Calculated properties

LDA run on cubic lanthanum dihydride finished: volume per atom = 14 A^3/atom; vs measured: volume 15.17 Å³/atom (diffraction)
PBEsol run on N₂TiZr [P6̄m2, No. 187] finished: volume per atom = 11 A^3/atom
PBE run on epsilon-titanium hydride finished: volume per atom = 7 A^3/atom; vs measured: volume 7.25 Å³/atom (diffraction)
MACE-MPA-0 (machine-learned potential) run on BaCO3 [R3m], +4.5% uniaxial strain along [0001] finished: volume per atom = 17 A^3/atom; vs measured: unstrained BaCO3 (Pnma): volume 15.19 Å³/atom (diffraction)
PW91 run on diamond cubic tin, +1.5% biaxial strain in the (110) plane finished: volume per atom = 38 A^3/atom; vs measured: unstrained Sn (Fd-3m): volume 34.19 Å³/atom (diffraction)
SevenNet-l3i5 (machine-learned potential) run on B1 lanthanum antimonide finished: volume per atom = 35 A^3/atom; vs measured: volume 34.17 Å³/atom (diffraction)
r2SCAN run on famatinite Cu₃S₄Sb [I4̄2m, No. 121] finished: volume per atom = 19 A^3/atom; vs measured: volume 19.49 Å³/atom (diffraction)
PET-OMAD-S (machine-learned potential) run on Ta2RuCu [I4/mmm] finished: volume per atom = 15 A^3/atom
r2SCAN run on Ti [Fm-3m], +0.8% biaxial strain in the (111) plane finished: volume per atom = 18 A^3/atom; vs measured: unstrained Ti (P63/mmc): volume 17.66 Å³/atom (diffraction)
optB88-vdW run on zinc-blende ZnS finished: volume per atom = 20 A^3/atom; vs measured: volume 20.51 Å³/atom (diffraction)
PBEsol run on Mo₃Nb [Cmmm, No. 65] finished: volume per atom = 16 A^3/atom
PBEsol+D3 run on Al₂AsInP₂ [I4̄m2, No. 119] finished: volume per atom = 23 A^3/atom
Stillinger-Weber (force field) run on STeZn₂ [P3m1, No. 156], +3% biaxial strain in the (0001) plane finished: volume per atom = 25 A^3/atom
LDA run on AuCu3-type YIn3 [Pm-3m], -3% biaxial strain in the (001) plane finished: volume per atom = 22 A^3/atom; vs measured: unstrained YIn3 (Pm-3m): volume 24.33 Å³/atom (diffraction)
PBEsol run on SnGeO4 [I-4m2], -1.5% biaxial strain in the (100) plane finished: volume per atom = 12 A^3/atom
PBEsol run on B1 rubidium bromide finished: volume per atom = 40 A^3/atom; vs measured: volume 40.65 Å³/atom (diffraction)